Calculations on a 2D slab of Sn4S5Te2Se (+1% biaxial strain in its plane) with DFT (LDA) (remark: doubtful) yield a work function Φ of 5.24 eV.
Calculations on PbSn4Te5 (space group I4/mmm) (+2% uniaxial strain along [100]) with DFT-PBEsol yield an E_strain of 2.059 meV/atom and an applied uniaxial stress (σ > 0 for tension) of 1.050 GPa.
With DFT (LDA), we obtain for TiTa2Ge2Si4 (space group C2) a DOS near E_F (about ±0.2 eV) of 0.258 states/eV per atom.
Calculations on aluminum niobate (space group P-4m2) with DFT-PBE (remark: doubtful: the cell is unstable against strain in DFT) yield an elastic stiffness c11 of 356.3 GPa, an elastic stiffness c12 of 254.1 GPa, an elastic stiffness c13 of 63.19 GPa, an elastic stiffness c33 of 247.0 GPa and an elastic stiffness c44 of -414.5 GPa.
With PET-MAD-S 1.6 (machine-learned potential), we obtain for WMoN2 (space group Pmc21) (-2.4% biaxial strain in the (010) plane) a V/N of 9.8 Å^3/atom.
With DFT-PBE, we obtain for Sn3S5Se (space group P3m1) (remark: doubtful: it includes the strain energy of another functional's geometry) a ΔE_f of -0.35 eV per atom.
With DFT (LDA), we obtain for CdZnSn4O10 (space group Amm2) a ΔE_f of -1.66 eV per atom.
With DFT-PBEsol, we obtain for GaAl6As5Sb2 (space group R3m) (-0.8% biaxial strain in the (0001) plane) a V/N of 24.3 Å^3/atom.
Calculations on Mg3Zn5O8 (space group Pm) (+1% uniaxial strain along [001]) with rigid-ion Morse (force field) yield a V/N of 11.8 Å^3/atom.
Calculations on HgBi2TiO6 (space group P4mm) with PBE+D3(BJ) yield an orientationally averaged effective hole mass (harmonic average) of 1.043 m0.
Calculations on Ge3Si3N8 (space group Pm) with optB88-vdW yield an average electron effective mass of 0.40 m0.
With DFT-PBEsol, we obtain for manganese thiochromite (space group C2/m) a magnetic moment of 0.16 Bohr magnetons per atom. As measured, MnCr2S4 (Fd-3m) has a saturation moment per atom of 0.1757 μB (single crystal, 1.8 K, SQUID magnetometry).
With DFT-PBEsol, we obtain for Cs2MnS2 (space group Ibam) a longest Cs bond length in the first coordination shell of 3.979 Å.
With MACE-MPA-0 (machine-learned potential), we obtain for Cs2Cd3N2Se (space group P6/mmm) an elastic stiffness c44 of 1.94 GPa.
Calculations on NaLiNb2O6 (space group R3) with DFT-PBE yield an a-axis length of 5.393 Å, a unit-cell parameter c of 14.00 Å, a theoretical density of 4.402 g/cc, a mean nearest-neighbor separation of 1.960 Å, a shortest Li–neighbor distance in the first coordination shell of 2.182 Å and a longest Li bond length in the first coordination shell of 2.277 Å.
With DFT-PBEsol, we obtain for InLiH2F2 (space group R3m) an orientationally averaged effective hole mass (harmonic average) of 0.800 m0.
Calculations on BaSrZrTiO6 (space group Pmm2) with GW (G0W0 from PBEsol) yield a computed bandgap of 4.14 eV.
With MACE-MPA-0+D3(BJ) (machine-learned potential), we obtain for CdZnSnO4 (space group Pmc2_1) (at 4 GPa) a V/N of 11.7 Å^3/atom.
With HSE06@PBE, we obtain for a 2D slab of SnGeSeTe (+0.8% uniaxial strain along a shortest lattice vector) (remark: doubtful) an ionisation energy of 4.00 eV.
With MACE-MPA-0 (machine-learned potential), we obtain for Pb2FeH6 (space group Fm-3m) a ΔE_f of 0.15 eV per atom.
With DFT-PBEsol, we obtain for Fe2PdMn (space group P3m1) (remark: not the ground state; doubtful) a DOS near E_F (about ±0.2 eV) of 1.250 states/eV per atom, a mean carrier speed at the Fermi energy of 2.698 10⁵ m/s, an electron spin polarization in an energy window around E_F of -5.87 % and a maximum spin magnetic moment on a single atom of 2.020 μB.
Calculations on TiZr3O8 (space group I4/mmm) with DFT-r2SCAN yield a ΔE_f of -3.50 eV per atom.
Calculations on ZrSnSe4 (space group P-3m1) with rVV10 yield a ΔE_f of -0.80 eV per atom.
With PET-MAD-S 1.6 (machine-learned potential), we obtain for Li2AgAl (space group Fm-3m) a ΔE_f of -0.11 eV per atom.